{"compound": "Hf₂NbO₆", "space_group": "P3̄m1", "system": "-0.75% uniaxial strain along [1-100]", "method": "RPBE", "average DOS within approximately ±0.2 eV of the Fermi level [states/eV per atom]": 0.675}
{"compound": "SrZrPd2P2", "space_group": "R3m", "method": "PET-OMat-S (machine-learned potential)", "softest optical mode frequency at q = 0 (negative if unstable) [cm-1]": 27.88}
{"compound": "TaVN₂", "space_group": "P6̄m2", "method": "PET-OMAD-S (machine-learned potential)", "bulk modulus B [GPa]": 311}
{"compound": "La₂YAlO₆", "space_group": "P3m1", "system": "on the lattice of La2YScO6", "method": "PBE", "calculated band-gap energy [eV]": 2.6}
{"compound": "SrYCoO₄", "space_group": "I4mm", "method": "MACE-MPA-0 (machine-learned potential)", "cell volume per atom [Å^3/atom]": 13}
{"compound": "Hf3S5Se", "space_group": "P3m1", "method": "PBE+D3(BJ)", "hole eff. mass (directional harmonic avg.) [m_0]": 0.299}
{"compound": "PbAl₂ZrO₆", "space_group": "R32", "method": "vdW-DF-C09", "calculated Eg^dir [eV]": 2.767}
{"compound": "Hf₃Si₃N₈", "space_group": "C2", "system": "at 20 GPa", "method": "r2SCAN", "cell volume per atom [Å^3/atom]": 11}
{"compound": "rock-salt LaS", "space_group": "Fm-3m", "method": "WC", "average DOS within approximately ±0.2 eV of the Fermi level [states/eV per atom]": 0.546, "average vF [10⁵ m/s]": 7.244}
{"compound": "SnMgO2", "system": "sheet, +2% biaxial strain in its plane", "method": "PBE", "hole eff. mass (directional harmonic avg.) [m_0]": 1.455, "strain energy [meV/atom]": 2.489, "average in-plane stress (tensile positive) [N/m]": 1.670}
{"compound": "ordered Mg₀.₅Zn₀.₅O", "space_group": "R3̄m", "method": "WC", "Hill-averaged shear modulus GH [GPa]": 94.68, "Young's modulus (Voigt–Reuss–Hill average) [GPa]": 239.0, "total-energy difference E − E_Pmn21 [meV/atom]": -118.8}
{"compound": "InCu₇O₄", "space_group": "C2/m", "system": "-2% biaxial strain in the (001) plane", "method": "PBEsol", "calculated Eg^dir [eV]": 0.245}
{"compound": "LaThW₂B₈", "space_group": "Amm2", "system": "+1.5% biaxial strain in the (001) plane", "method": "r2SCAN", "lattice parameter a [Å]": 3.803, "lattice parameter b [Å]": 7.671, "cell parameter along the c axis [Å]": 9.646, "mass density [g/cm³]": 9.737, "mean NN distance [Å]": 2.068, "distance from boron to the closest atom in its first coordination shell [Å]": 1.744}
{"compound": "D022 TiAl₃", "system": "at 1.5 GPa", "method": "PBEsol", "softest optical mode frequency at q = 0 (negative if unstable) [cm-1]": 206.9}
{"compound": "RbK₂Fe₃F₉", "space_group": "P6₃/mmc", "method": "PBE+U", "largest single-site spin moment (m_max) [μB]": 3.800}
{"compound": "Cu", "space_group": "Fm3̄m", "method": "PBEsol", "remark": "doubtful", "Hill-averaged shear modulus GH [GPa]": 62.32, "Young's modulus (Voigt–Reuss–Hill average) [GPa]": 167.2, "stiffness matrix element C11 [GPa]": 218.2, "stiffness matrix element C12 [GPa]": 154.8, "stiffness matrix element C44 [GPa]": 97.67, "VRH Poisson's ratio": 0.342, "experiment": "shear modulus 46.4 GPa (polycrystal, 293 K, annealed electrolytic copper), Young's modulus 125 GPa (annealed), C11 168.4 GPa (cubic, single crystal, 298 K), C12 122.1 GPa (fcc), C44 75.3 GPa, Poisson's ratio 0.34 (isotropic)"}
{"compound": "CsCl-type ScCd", "method": "PET-OMAD-S (machine-learned potential)", "cell volume per atom [Å^3/atom]": 21}
{"compound": "Ca₂LuTaO₆", "space_group": "P4/mmm", "method": "PBE", "remark": "doubtful", "hole eff. mass (directional harmonic avg.) [m_0]": 0.783}
{"compound": "TaVO5", "space_group": "P21/m", "system": "+0.5% uniaxial strain along [100]", "method": "PET-OMat-S (machine-learned potential)", "cell volume per atom [Å^3/atom]": 13, "experiment": "unstrained TaVO5 (Pnma): volume 16.19 Å³/atom (diffraction)"}
{"compound": "ordered Si₀.₂₅Ge₀.₇₅", "space_group": "P4̄m2", "system": "+3.6% biaxial strain in the (001) plane", "method": "GFN1-xTB (tight binding)", "softest optical mode frequency at q = 0 (negative if unstable) [cm-1]": 74.14}
{"compound": "Al₂S₃", "space_group": "Cc", "method": "PBEsol", "remark": "without LO-TO splitting", "maximum zone-center phonon frequency (no LO-TO splitting) [cm-1]": 497}
{"compound": "ordered Sn₀.₁Ge₀.₉", "space_group": "Imm2", "system": "+1.6% uniaxial strain along [001], other dimensions held", "method": "PBEsol", "average DOS within approximately ±0.2 eV of the Fermi level [states/eV per atom]": 0.038, "strain energy [meV/atom]": 1.744, "uniaxial stress (+ tensile, − compressive) [GPa]": 1.648}
{"compound": "Nb₂O₅", "space_group": "Pbam", "method": "LDA", "calculated band-gap energy [eV]": 2.4, "experiment": "Nb2O5 (phase not stated): band gap 3.4 eV (approximate)"}
{"compound": "TaMoN₂", "space_group": "P6₃/mmc", "method": "rSCAN", "cell volume per atom [Å^3/atom]": 10}
{"compound": "Sc4CdPb", "space_group": "P-6m2", "system": "+1% uniaxial strain along [1-100]", "method": "PBEsol", "cell volume per atom [Å^3/atom]": 22}
{"compound": "In₃FeO₆", "space_group": "Pc", "method": "PBE+U", "magnetization M [μ_B/atom]": 0.0}
{"compound": "Sn₅Si₇", "space_group": "Cm", "system": "+2% biaxial strain in the (001) plane", "method": "r2SCAN", "strain energy [meV/atom]": 9.184, "mean in-plane normal stress in the tension-positive convention [GPa]": 2.806}
{"compound": "HfVCSi", "space_group": "R3m", "system": "at 20 GPa", "method": "PBEsol", "cell volume per atom [Å^3/atom]": 12}
{"compound": "ordered Mg₀.₇₅Zn₀.₂₅O", "space_group": "P4/mmm", "system": "-1.5% uniaxial strain along [001]", "method": "LDA", "average strain perpendicular to the loading direction [%]": 0.412}
{"compound": "Mn₂Ta₂O₇", "space_group": "Fd3̄m", "system": "+0.8% biaxial strain in the (001) plane", "method": "SevenNet-l3i5 (machine-learned potential)", "remark": "not the ground state", "strain energy [meV/atom]": 1.497, "mean in-plane normal stress in the tension-positive convention [GPa]": 2.345}
{"compound": "YNiBi", "space_group": "F4̄3m", "system": "on the lattice of YPdBi", "method": "vdW-DF2", "remark": "without LO-TO splitting", "maximum zone-center phonon frequency (no LO-TO splitting) [cm-1]": 129}
{"compound": "K₃NaFeCl₆", "space_group": "R3̄m", "method": "r2SCAN", "cell volume per atom [Å^3/atom]": 29, "experiment": "K3NaFeCl6 (R-3c): volume 25.66 Å³/atom (84 K, diffraction)"}